## AlB2-type B₂Y [#191]
r2SCAN results
atomic volume: 12.2 Å3/atom
measured: volume = 12.12 Å³/atom (diffraction)

## SSeW [#187], temperature: 300
r2SCAN+rVV10 results
average lattice thermal conductivity κL at 300 K without isotope scattering (Boltzmann transport equation, r2SCAN): 95.05 W m-1 K-1
r2SCAN BTE 4ph share of heat-carrying phonon scattering at T = 300 K: 4.7 %
MFP below which phonons contribute 50% of κ_lat at 300 K (r²SCAN, BTE): 293.3 nm

## AsO₄Y [#14]
r2SCAN, at 300 K with vibrations results
vibrationally corrected r²SCAN volume at 300 K: 12.49 Å3/atom
measured: AsO4Y (I41/amd): volume = 12.40 Å³/atom (diffraction)

## Na2PdTeSe [Imm2], (001) surface
r2SCAN+rVV10 results
surface energy γ: 0.47 J/m2

## AlB₂FeO₆ [#148], temperature: 300, grain: 20
Boltzmann equation in r2SCAN+U results
mean fractional linewidth ⟨Γ/ω⟩ at T = 300 K from the r2SCAN+U phonon Boltzmann equation: 0.78 %
off-diagonal share of the phonon thermal conductivity at 300 K in an r2SCAN+U BTE calculation: 1.44 %

## As₂Cd [#96]
r2SCAN+rVV10 results
formation enthalpy: -0.04 eV per atom
measured: As2Cd (I4122): formation enthalpy = -18 kJ/mol

## L12 Pd₃Ti
r2SCAN results
B0: 199 GPa

## Mg3BeS4 [Pmn21]
HSE06 results
lattice thermal conductivity κa at 300 K (Boltzmann transport, HSE06 hybrid functional): 18.43 W m-1 K-1
bb component of the lattice thermal conductivity tensor at 300 K (BTE with HSE06 force constants): 17.38 W m-1 K-1
HSE06 κph(300 K) along the crystallographic c axis from the Peierls–Boltzmann equation: 19.78 W m-1 K-1
Λ50 at 300 K (phonon BTE, HSE06): 99.2 nm
isotopically pure mean κL at 300 K (HSE06, BTE): 19.21 W m-1 K-1
Γ_4ph/Γ_total of heat-carrying modes (300 K, BTE, HSE06): 8.6 %

## Al₃InSb₄ [#215]
phonons at Γ and the response to a field (r2SCAN+rVV10) results
static dielectric constant used in AMSET: 12.5
effective polar optical phonon energy ħω_po: 31 meV

## BeNiO₃ [#194], temperature: 600, bands: hse06, doping: 21
Boltzmann transport with scattering in proportion to the density of states (r2SCAN's bands fitted to HSE06's, with spin-orbit coupling) results
Seebeck coefficient at 600 K and an electron concentration of 10²¹ cm⁻³ with a scattering rate proportional to the density of states: -108 μV/K
Seebeck coefficient α with DOS-proportional scattering at a p-type doping level of 10²¹ cm⁻³ and 600 K: 162 μV/K

## PdPt2Te3 [P63/mmc], (10-12) surface
r2SCAN+rVV10 results
vacuum work function: 4.83 eV

## AsGeInSi [#31]
r2SCAN, of the electrons alone, at long wavelengths results
birefringence Δn: 0.164
refr. index: 3.641

## Hg₅NaPd₃(001) slab [#129]
r2SCAN results
surface energy γ: 0.25 J/m2

## B₄CrRu [#51]
SCAN results
crystal density: 6.53 g/cm3
density of states at the Fermi level: 0.20 per eV per atom

## FeSc [#221], u: 6.2, double counting: fixed, bands: r2scan, kelvin: 600
r2SCAN+DMFT at 600 K with U = 6.2 eV and a fixed double counting results
remark: with mostly assumed scattering
paramagnetic-state electron thermal conductivity at 600 K from dynamical mean-field theory: 37.4 W m-1 K-1

## Rb16Th8Se25 [P1]
r2SCAN+rVV10 results
B0: 29 GPa

## Sm3AgSiSe3S4 [P63]
r2SCAN results
G-modulus: 34 GPa
Young's modulus: 87 GPa

## GaHg₂LiSe₄ [#121]
HSE06+D3 results
atomic volume: 25.0 Å3/atom

## CuHMgO₅V [#19]
HSE06 results
computed direct gap Eg^dir: 3.86 eV

## Ag₃S₄Sb [#31]
r2SCAN results
G-modulus: 12 GPa
Young's modulus: 33 GPa

## As₂Cd₃Ga₂SSe₂ [#44]
r2SCAN results
atomic volume: 25.5 Å3/atom

## PbGe2Te3 [P3m1]
r2SCAN+rVV10 results
atomic volume: 29.3 Å3/atom

## AsCoV [#216]
r2SCAN results
current spin polarisation (positive for majority spin): 100 %
minimum plasma energy ħω_p over all directions: 2.34 eV
max. eigenvalue of the ωp tensor: 2.34 eV
resistivity–mean free path product: 18.7 10⁻¹⁶ Ω m²
best-axis resistivity scaling figure of merit ρ0 × λ: 18.7 10⁻¹⁶ Ω m²
ρλ along the worst axis: 18.7 10⁻¹⁶ Ω m²

## Mo₂O₈SnW [#8], temperature: 300, carriers: electrons, doping: 19
r2SCAN's bands with HSE06's correction to the gap (with spin-orbit coupling) results
computed band gap with SOC: 2.24 eV